Compound, Space group, Case, measured, Functional, Result
NaNO₂, Pmmn, -, "NaNO2 (Imm2): volume = 13.00 Å³/atom (30 K, diffraction)", r²SCAN, average volume per atom 13.2 Å³/atom
NiPdH2, P4/mmm, "double counting: fixed, kelvin: 600", -, "PBEsol+DMFT at 600 K with a fixed double counting, paramagnetic", "gap in the paramagnetic DMFT spectral function 0.0 eV; m*/m_DFT from DMFT 1.6; Sommerfeld constant per formula unit calculated within DMFT 4.4 mJ/(mol K²); max. long-lived local moment m_z (DMFT, PM phase) 0.1 Bohr magnetons; largest unscreened (instantaneous) local moment along one axis within DMFT 0.98 Bohr magnetons"
FeCr2O4, Fd-3m, -, "density = 5 g/cm³ (cubic, 298 K)", r²SCAN, density ρ 5.09 g/cm³; formation energy ΔE_cp relative to the most competing phases 8 meV/atom
Cu₃FeO₄, Ibam, -, -, r²SCAN, average volume per atom 10.8 Å³/atom
LiTmO₂, I4₁/amd, -, -, r²SCAN, formation enthalpy -3.26 eV atom⁻¹
rock-salt ErSb, Fm3̄m, -, formation enthalpy = -1.175 eV/atom (EMF), r2SCAN+rVV10, formation enthalpy -1.34 eV atom⁻¹
Tl₄GaCl₅, R3̄m, -, -, PBE, magnetization M 0.00 Bohr magnetons per atom
PaXeF₉, P1̄, -, -, r2SCAN+D4, formation enthalpy -2.50 eV atom⁻¹
Li₂SiTeO₆, R3, -, -, r2SCAN+rVV10, formation enthalpy -2.10 eV atom⁻¹
LiYSe₂, R3̄m, -, -, r²SCAN, formation enthalpy -1.97 eV atom⁻¹
Dy₂CoIrO₆, P2₁/c, -, -, r²SCAN, formation enthalpy -2.49 eV atom⁻¹
YOBr, I4/mmm, -, -, r2SCAN+D3, formation enthalpy -3.24 eV atom⁻¹
Cu₃PSeS₃, Pmn2₁, -, -, HSE06, formation enthalpy -0.36 eV atom⁻¹
AgReO₄, I4₁/a, -, -, HSE06, calculated E_g (direct) 3.56 eV
Cs₂PdBr₅, I4/mmm, -, -, HSEsol, average volume per atom 36.9 Å³/atom
rock-salt ZrC, -, -, density = 6730 kg/m³, PBEsol, density ρ 6.74 g/cm³; DOS at the Fermi level 0.15 per eV per atom
KCo2F6, Imma, -, -, r2SCAN+U, largest local moment 3.13 Bohr magnetons; magnetic polarization J 0.09 T; energetic preference for ferromagnetism over the lowest-lying alternative ordering -36 meV per magnetic atom
LaCoH₆, R3̄m, -, -, G₀W₀@HSE06, minimum direct G0W0 band gap (HSE06 starting point) 3.43 eV; excess of the smallest direct quasiparticle bandgap over the fundamental one in one-shot GW from HSE06 0.10 eV
Lu3Ga4Al5, P4/mmm, -, -, r²SCAN, bulk elastic modulus 82 GPa
beta-CsCoO₂, -, -, -, r2SCAN+U, average volume per atom 19.3 Å³/atom
YMg₂NbO₆, R3, -, -, r²SCAN, magnetization M 0.00 Bohr magnetons per atom
Mn₃Ni₄Be₂Tl, I4/mmm, -, -, r2SCAN+rVV10, formation energy ΔE_cp relative to the most competing phases 84 meV/atom; DOS at the Fermi level 0.26 per eV per atom
RbFePdF₆, P4₂/mmc, -, -, r2SCAN+U, density ρ 4.30 g/cm³; formation energy ΔE_cp relative to the most competing phases 34 meV/atom
potassium graphite (KC₈), -, -, formation enthalpy = -32.5 kJ/mol (from graphite and excess metal), r2SCAN+rVV10, formation enthalpy -0.04 eV atom⁻¹